Simulation summary

CaLa₂PtN in No. 123 by HISS -> mean atomic volume 23.7 Å³/atom
Ga₂AlPAs₂ in No. 156, -0.75% biaxial strain in the (0001) plane by GFN1-xTB (tight binding) -> mean atomic volume 22.6 Å³/atom
low-pressure magnesium boron nitride, -1.5% uniaxial strain along [1-100] by PET-OMat-S (machine-learned potential) -> mean atomic volume 12.6 Å³/atom; vs observed: unstrained Mg3BN3 (P63/mmc): volume = 12.46 Å³/atom (diffraction)
Ti2VC2N in C2/m by SOGGA11 -> mean atomic volume 9.7 Å³/atom
Ti₄AuAsC₂ in No. 187 by DFT-r2SCAN -> mean atomic volume 13.6 Å³/atom
ZrPtGe in F-43m, at 4.5 GPa by DFT-PBEsol -> mean atomic volume 18.7 Å³/atom; vs observed: ZrPtGe (Pnma) at ambient pressure: volume = 16.91 Å³/atom (295 K, diffraction)
Na₂O (sodium oxide) in No. 136 by DFT-r2SCAN -> mean atomic volume 16.3 Å³/atom; vs observed: Na2O (Fm-3m): volume = 14.25 Å³/atom (diffraction)
Mg5HgO6 in P-3m1 by DFT-PBEsol -> mean atomic volume 10.1 Å³/atom
HfReSi in No. 189 by PET-OMAD-S (machine-learned potential) -> mean atomic volume 15.5 Å³/atom
RbKNa₂S₂ in No. 99 by SevenNet-0 (machine-learned potential) -> mean atomic volume 27.8 Å³/atom
SO2 in P212121, at 8 GPa by PET-OMat-S+D3(BJ) (machine-learned potential) -> mean atomic volume 12.7 Å³/atom; vs observed: SO2 (Aea2) at ambient pressure: volume = 18.45 Å³/atom (143 K, diffraction)
WVRu₆ in No. 187 by PET-MAD-S 1.6 (machine-learned potential) -> mean atomic volume 13.8 Å³/atom
Hf₂CuNi in No. 38 by DFT-r2SCAN -> mean atomic volume 16.5 Å³/atom
BaInGeH in No. 156 by LAK -> mean atomic volume 25.3 Å³/atom
Mo₂RhNi in No. 47 by DFT-r2SCAN -> mean atomic volume 13.8 Å³/atom
NaCdP in No. 216 by SOGGA -> mean atomic volume 20.9 Å³/atom
monoclinic silver carbonate, at 5 GPa by DFT-r2SCAN -> mean atomic volume 11.5 Å³/atom; vs observed: Ag2CO3 (P21/m) at ambient pressure: volume = 12.57 Å³/atom (diffraction)
AgInGa₄S₄Se₄ in No. 111 by DFT-HSE06 -> mean atomic volume 24.5 Å³/atom
La₄Pt₄Bi₃Sb in No. 44 by MACE-MPA-0 (machine-learned potential) -> mean atomic volume 26.9 Å³/atom
Nb₄WCN₄ in No. 187 by HSE12s+SOC -> mean atomic volume 10.6 Å³/atom
Ti₃TaIn₂ in No. 123, at 2.5 GPa by DFT-HSE06 -> mean atomic volume 18.1 Å³/atom
TiTaRuAl₃ in No. 38 by vdW-DF3-opt1 -> mean atomic volume 15.2 Å³/atom
Au₅Si in No. 189 by SevenNet-l3i5 (machine-learned potential) (remark: doubtful: it relaxed to a cell whose proportions differ from the given one's by over 8%) -> mean atomic volume 18.0 Å³/atom
SrTiSi₂O₇ in No. 63, +0.75% uniaxial strain along [001] by SevenNet-l3i5 (machine-learned potential) -> mean atomic volume 13.0 Å³/atom